First-principles data

formula & space group & case & theory & remark & result & experiment \\
\hline
cubic CuRuTi$_{2}$ & Fm$\bar{3}$m & - & r2SCAN+rVV10 & - & E$_{f}$ -0.41 eV atom⁻¹ & - \\
Y2ScPt6Pd3 & C2/m & +0.75% biaxial strain in the (010) plane & r2SCAN & without LO-TO splitting & highest phonon wavenumber at q = 0 (without LO–TO splitting) 211 cm⁻¹ & - \\
SrHg2Al2 & Fmmm & - & r2SCAN & - & lattice parameter along the a axis 6.199 angstrom; unit-cell parameter b 6.208 angstrom; unit cell dimension c 12.15 angstrom; D$_{calc}$ 7.711 g cm⁻³; nearest-neighbor distance averaged over all atoms 2.857 angstrom; average distance d$_{avg}$ from Hg to the 5 nearest atoms 2.747 angstrom & - \\
orthorhombic WY$_{2}$N$_{4}$ & Fddd & on the lattice of La2WN4 & HSE06 & - & theoretical min. direct gap 2.312 eV & - \\
tetragonal CdBeO$_{2}$ & I$\bar{4}$2d & at 1.5 GPa & PBEsol & - & lowest zone-centre optic mode frequency (negative when imaginary) 119.1 cm⁻¹; κ$_{l}$,avg (300 K) 9.046 W m-1 K-1; 300 K lattice thermal conductivity (LTC) transverse to the c axis 9.366 W m-1 K-1; κ$_{L}$,c(300 K) 8.404 W m-1 K-1; Tr(κ$_{L}$)/3 at 300 K with zero isotopic mass variance 9.272 W m-1 K-1 & - \\
rhombohedral AlInMgO$_{4}$ & R3m & +2% uniaxial strain along [0001] & MACE-MPA-0 (machine-learned potential) & - & strain energy per atom 2.797 meV atom⁻¹; uniaxial stress σ (positive in tension) 3.891 GPa & - \\
2H-SiC & - & +3.6% shear strain between [11-20] and [1-100] & PBEsol on HSE06 bands + SOC & - & isotropic average of the electron mobility at T = 300 K 1699 cm²/Vs; hole mobility at 300 K averaged over x, y and z 362.5 cm²/Vs & unstrained SiC (4-layer polytype, P63mc): electron mobility 900 cm²/(V s) (300 K, handbook's upper value for pure samples); unstrained SiC (phase not stated): hole mobility 40 cm²/(V s) (single crystal, 300 K) \\
monoclinic La$_{2}$Ba$_{2}$O$_{2}$S$_{3}$ & C2/m & - & HISS & - & theoretical min. direct gap 3.666 eV & - \\
monoclinic LuYSi$_{2}$O$_{7}$ & C2 & - & MACE-MPA-0 (machine-learned potential) & - & volume per atom 13.1 Å3/atom & - \\
tetragonal MoB$_{2}$ & I4$_{1}$/amd & - & LDA & - & N(E) within ~0.2 eV of E$_{F}$ 0.433 states/eV per atom & - \\
cubic AgAuCaMg & F$\bar{4}$3m & - & MS0 & - & E$_{f}$ -0.51 eV atom⁻¹ & - \\
trigonal Al$_{2}$InN$_{3}$ & P3m1 & -1.5% uniaxial strain along [0001] & DD-RSH-CAM & - & theoretical min. direct gap 2.825 eV & - \\